PBE0@PBE predicts that ZnSiN2 (P3m1) has a theoretical lowest direct bandgap of 2.769 eV. Experiment gives unstrained H2 (P63/mmc) a band gap of 14.5 eV (vacuum-ultraviolet absorption). HSE06@PBE gives H (Cmmm) (+0.75% shear strain between [010] and [100]) a theoretical lowest direct bandgap of 10.35 eV. revPBE+D3(BJ) gives AlBN$_{2}$ (P$\bar{3}$m1) (pressure: 4.5 GPa) a theoretical lowest direct bandgap of 1.135 eV. PBE gives YAlO$_{3}$ (R$\bar{3}$c) (+0.5% uniaxial strain parallel to [0001]) a theoretical lowest direct bandgap of 5.122 eV. HSE06@PBE predicts that SrI$_{2}$ (Fm$\bar{3}$m) (ε$_{biax}$ = +1.5% in the (001) plane) has a theoretical lowest direct bandgap of 3.986 eV. HSE06@PBE predicts that CdHgS2 (R3m) has a theoretical lowest direct bandgap of 0.976 eV. vdW-DF-cx predicts that YScGaN$_{3}$ (Cm) (ε$_{biax}$ = +3% in the (001) plane) has a theoretical lowest direct bandgap of 0.760 eV. PBEsol0 predicts that ordered WS$_{1.5}$Se$_{0.5}$ (P3m1) has a theoretical lowest direct bandgap of 2.528 eV. As measured, ZnSe (F-43m) has a band gap of 2.8 eV (bulk). PBE+D4 predicts that ZnSe (P4/nmm) has a theoretical lowest direct bandgap of 1.562 eV. Experiment gives unstrained SiO2 (P42/mnm) an optical gap of 8.75 eV (single crystal, 290 K, optical absorption threshold). LDA predicts that α-quartz SiO2 (P3221) (+2% biaxial strain in the (0001) plane) has a theoretical lowest direct bandgap of 5.678 eV. HSEsol predicts that Ge3Si2 (R-3m) has a theoretical lowest direct bandgap of 1.316 eV. Experimentally, Mg0.5Zn0.5O (alloy, P63mc) has a band gap of 4.5 eV (film). PBE0@PBE predicts that ordered Mg$_{0.5}$Zn$_{0.5}$O (R$\bar{3}$m) (-1.2% uniaxial strain parallel to [0001]) has a theoretical lowest direct bandgap of 5.279 eV. GFN1-xTB (tight binding) predicts that CSi$_{2}$N$_{4}$ (P2$_{1}$/m) has a theoretical lowest direct bandgap of 3.805 eV. When GaAlO3 (alloy, R-3c) is measured, the band gap is 6.45 eV (film, XPS energy-loss onset). PBE+D3 predicts that GaAlO$_{3}$ (R3c) (ε$_{biax}$ = -3% in the (0001) plane) has a theoretical lowest direct bandgap of 4.020 eV. HSE06 gives a sheet of CdCl$_{2}$ (+2% in-plane uniaxial strain perpendicular to the shortest lattice vector) a theoretical lowest direct bandgap of 5.236 eV. WC predicts that Hf2SnGeO8 (Cmmm) has a theoretical lowest direct bandgap of 1.948 eV. HSE06 gives Ga$_{2}$Al$_{2}$SbAs$_{3}$ (Amm2) (+1.5% uniaxial strain parallel to [010]) a theoretical lowest direct bandgap of 1.131 eV. PBE0@PBE predicts that SnSi$_{2}$O$_{6}$ (C2) (pressure: 8 GPa) has a theoretical lowest direct bandgap of 6.019 eV. r2SCAN+rVV10 gives SnGeSeTe (Pm) a theoretical lowest direct bandgap of 0.808 eV. WC predicts that β-Na$_{3}$SbS$_{4}$ has a theoretical lowest direct bandgap of 1.815 eV. HSE06@PBE predicts that ordered ZnS$_{0.75}$Se$_{0.25}$ (P3m1) has a theoretical lowest direct bandgap of 2.708 eV. PBE gives a sheet of SnGeSb$_{4}$Te$_{8}$ (+1% uniaxial strain along the shortest lattice vector) a theoretical lowest direct bandgap of 0.833 eV. PBE0@PBE predicts that a sheet of ordered PbS$_{0.5}$Se$_{0.5}$ has a theoretical lowest direct bandgap of 2.322 eV. HSE06@PBE predicts that ordered W$_{0.5}$Mo$_{0.5}$O$_{3}$ (Pmm2) has a theoretical lowest direct bandgap of 2.386 eV. r2SCAN+D3(BJ) predicts that In$_{6}$Ga$_{2}$Te$_{3}$Se$_{5}$ (Pm) (ε$_{biax}$ = +1% in the (001) plane) has a theoretical lowest direct bandgap of 0.413 eV. When MgGeO3 (Pbca) at ambient pressure is measured, the optical gap is 5.68 eV (polycrystal, 295 K, diffuse reflectance). BLYP predicts that MgGeO$_{3}$ (R32) (pressure: 8 GPa) has a theoretical lowest direct bandgap of 3.276 eV. vdW-DF-C09 predicts that SnZnO2 (P3m1) (remark: doubtful: the gap is so narrow that the bands may be crossed or inverted) has a theoretical lowest direct bandgap of 0.512 eV. Measurements on unstrained As2Se3 (phase not stated) find a smallest direct gap of 2.2 eV (single crystal, optical absorption and photoconduction). LDA gives As2Se3 (C2/m) (+1% uniaxial strain along [001]) a theoretical lowest direct bandgap of 0.602 eV. WC gives ordered Sn$_{0.5}$Si$_{0.5}$O$_{2}$ (Cmmm) (ε$_{biax}$ = -1% in the (001) plane) a theoretical lowest direct bandgap of 2.282 eV. Experimentally, unstrained LaRhO3 (perovskite, Pnma) has a band gap of 1.6 eV (approximate value). r2SCAN predicts that LaRhO$_{3}$ (R$\bar{3}$c) (fixed LaCoO$_{3}$ cell) has a theoretical lowest direct bandgap of 0.959 eV. GW (G₀W₀@PBE) predicts that CdI2-type NiO$_{2}$ (ε$_{biax}$ = +1.5% in the (0001) plane) has a theoretical lowest direct bandgap of 1.667 eV. PBE0@PBE gives In3Ga2Al3P8 (Cm) a theoretical lowest direct bandgap of 2.824 eV.